Computed values

Calculations on NiAs-type BaO with PBEsol yield a mean atomic volume of 19.9 Å³ per atom.
With r²SCAN, we obtain for RuMg₄O₅ in C2/m a mean atomic volume of 9.5 Å³ per atom.
Calculations on Ra₂P in I4̄2d with r2SCAN+D4 yield a mean atomic volume of 43.6 Å³ per atom.
With HSE06, we obtain for PaSc₇Bi₇AcSr₁₆O₄₈ in P1 a mean atomic volume of 14.1 Å³ per atom.
With r2SCAN+rVV10, we obtain for TiBaN₂ in Pbca a mean atomic volume of 16.8 Å³ per atom.
Calculations on Pd₂IrTi₂ in I4/mmm with r²SCAN yield a mean atomic volume of 15.1 Å³ per atom.
Calculations on Ru₄YBaAs₄ in P4/mmm with r²SCAN yield a mean atomic volume of 19.5 Å³ per atom.
Calculations on ordered LiYSc₀.₅Al₀.₅PN₄ in P4̄ with PBE0 yield a mean atomic volume of 11.6 Å³ per atom.
Calculations on Ta₂BaO₆ in Pmma with r²SCAN yield a mean atomic volume of 14.1 Å³ per atom.
Calculations on NbBi₆O₈Cl₇ in P2₁/m with r2SCAN+D4 yield a mean atomic volume of 18.8 Å³ per atom.
Calculations on Pb₄Ac₃ in Cmcm with r2SCAN+rVV10 yield a mean atomic volume of 35.5 Å³ per atom.
Calculations on TiSnMoO7 in P21/c with r2SCAN+rVV10 yield a mean atomic volume of 11.6 Å³ per atom.
Calculations on Y4AlN3 in P63/mmc with r2SCAN+rVV10 yield a mean atomic volume of 17.4 Å³ per atom.
With r2SCAN+rVV10, we obtain for stannite CdCu₂SiTe₄ in I4̄2m a mean atomic volume of 27.6 Å³ per atom.
Calculations on GaAl3Sb4 in I-42m with r2SCAN+rVV10 yield a mean atomic volume of 29.0 Å³ per atom.
In the lab, BeO (P63mc) shows a volume of 6.90 Å³/atom (diffraction). With r²SCAN, we obtain for BeO in Pm3̄n a mean atomic volume of 8.3 Å³ per atom.